Computed values

cubic SrTiO3 (Pm-3m), +1.6% biaxial strain in the (001) plane by GGA-PBE => volumetric mass density 4.867 g/cm³, average nearest-neighbor distance ⟨d<sub>NN</sub>⟩ 2.141 Å, shortest center-to-vertex distance in the Ti coordination polyhedron 1.952 Å, longest Ti bond length in the first coordination shell 2.002 Å, (001) out-of-plane strain -0.944 % [measured: unstrained SrTiO3 (Pm-3m): density 5.12 g/cm³ (293 K)]
CdGePAs (R3m) by rev-vdW-DF2 => average volume per atom 25.6 Å3/atom
K2NaAlF6 (Fm-3m), +2% biaxial strain in the (111) plane, other dimensions held by r²SCAN => lowest zone-centre optic mode frequency (negative when imaginary) 51.91 cm⁻¹, average high-frequency dielectric constant 1.922, mean long-wavelength refractive index 1.387, Δn (n<sub>e</sub> − n<sub>o</sub>) 0.000 [measured: unstrained K2NaAlF6 (elpasolite, Fm-3m): refractive index 1.376 (at 589 nm)]
InP, uniaxial [111] strain of -2% by RPBE => average volume per atom 26.7 Å3/atom [measured: unstrained InP (F-43m): volume 25.27 Å³/atom (diffraction)]
SnFe<sub>3</sub> (Fm-3m) by GGA-PBEsol => electronic density of states near the Fermi level (within about 0.2 eV) 0.845 states/eV per atom, mean magnitude of the group velocity on the Fermi surface 3.368 10⁵ m/s, spin polarization ratio near the Fermi energy -33.91 %, maximum atom-resolved spin moment 2.555 μB [measured: SnFe3 (P63/mmc): ordered moment 2.27 μB (single crystal, for Fe, 2 K, SQUID saturation magnetisation per Fe)]
ZrTaSe<sub>4</sub> (P-3m1) by PBE+D3(BJ) => electronic density of states near the Fermi level (within about 0.4 eV) 0.518 states/eV per atom
bcc Ti by r²SCAN => DOS at E<sub>F</sub> 2.137 states/eV per atom, mean magnitude of the group velocity on the Fermi surface 3.005 10⁵ m/s
Ti<sub>4</sub>Ge<sub>3</sub>C (Pm) by PET-OMAD-S (machine-learned potential) => formation enthalpy -0.26 eV/atom
PdNiGeSi (Pm) by GGA-PBEsol => average volume per atom 13.9 Å3/atom
GaAuRe<sub>2</sub> (P4/mmm) by GGA-PBEsol => electronic density of states near the Fermi level (within about 0.2 eV) 0.750 states/eV per atom, mean magnitude of the group velocity on the Fermi surface 4.682 10⁵ m/s
Ti2CuAl (P4/mmm) by GGA-PBE => electronic density of states near the Fermi level (within about 0.2 eV) 1.002 states/eV per atom
8H-SiC, (10-10) biaxial strain, ε = +0.8% by EDIP (force field) => average volume per atom 10.5 Å3/atom [measured: unstrained SiC (8-layer polytype, P63mc): volume 10.34 Å³/atom (diffraction)]
Sb<sub>2</sub>SeTe<sub>2</sub>, freestanding sheet, strained +1.6% along both in-plane axes by r²SCAN (remark: doubtful) => ionization potential (IP) 5.16 eV
high quartz (SiO<sub>2</sub>), (11-20) biaxial strain, ε = -3.6% by PBE0@PBE => calculated electronic band gap 8.25 eV [measured: unstrained SiO2 (amorphous, fused silica): band gap 9.0 eV (298 K)]
rock-salt AgCl by PET-OMat-S (machine-learned potential) => average volume per atom 22.0 Å3/atom [measured: volume 21.33 Å³/atom (diffraction)]
TiNbCo4 (F-43m), +1.5% biaxial strain in the (110) plane by GGA-PBEsol => electronic density of states near the Fermi level (within about 0.2 eV) 1.553 states/eV per atom, E<sub>strained</sub> − E<sub>unstrained</sub> 7.275 meV atom⁻¹, mean in-plane stress σ<sub>∥</sub> (positive = tensile) 6.570 GPa
GaBiSe<sub>2</sub>Te (R3m) by PBE+D3(BJ) => average volume per atom 26.6 Å3/atom
chalcopyrite-type ZnSiP<sub>2</sub> by GGA-PBE => directional harmonic mean hole mass ⟨1/m<sub>h</sub>*⟩⁻¹ 0.266 m_0 [measured: hole mass 0.4 m_e]
Sn<sub>3</sub>Ge<sub>3</sub>As<sub>8</sub> (R3) by r²SCAN => formation enthalpy 0.13 eV/atom
EuPd2Ge2 (P4/nmm), at 4 GPa by GGA-PBE (remark: doubtful) => electronic density of states near the Fermi level (within about 0.2 eV) 1.039 states/eV per atom, spin polarization ratio near the Fermi energy 55.06 %
RuS<sub>2</sub> (P4<sub>2</sub>/mnm) by TPSS => electronic density of states near the Fermi level (within about 0.2 eV) 0.358 states/eV per atom
TaNbAsP (Pmm2), +0.8% uniaxial strain along [010] by GGA-PBEsol => lattice parameter along the a axis 3.344 Å, b-axis lattice constant 3.424 Å, c-axis lattice parameter 11.42 Å, volumetric mass density 9.646 g/cm³, average nearest-neighbor distance ⟨d<sub>NN</sub>⟩ 2.541 Å, shortest center-to-vertex distance in the P coordination polyhedron 2.510 Å
MnRhCd2 (Fm-3m), at 3 GPa by LDA (VWN) => electronic density of states near the Fermi level (within about 0.2 eV) 0.618 states/eV per atom, mean magnitude of the group velocity on the Fermi surface 4.421 10⁵ m/s, spin polarization ratio near the Fermi energy -31.10 %, maximum atom-resolved spin moment 3.623 μB
ZrS2 (P21/c), +1.5% uniaxial strain along [001], other dimensions held by GFN1-xTB (tight binding) => directional harmonic mean hole mass ⟨1/m<sub>h</sub>*⟩⁻¹ 0.729 m_0, E<sub>strained</sub> − E<sub>unstrained</sub> 1.326 meV atom⁻¹, σ (uniaxial, tension positive) 1.359 GPa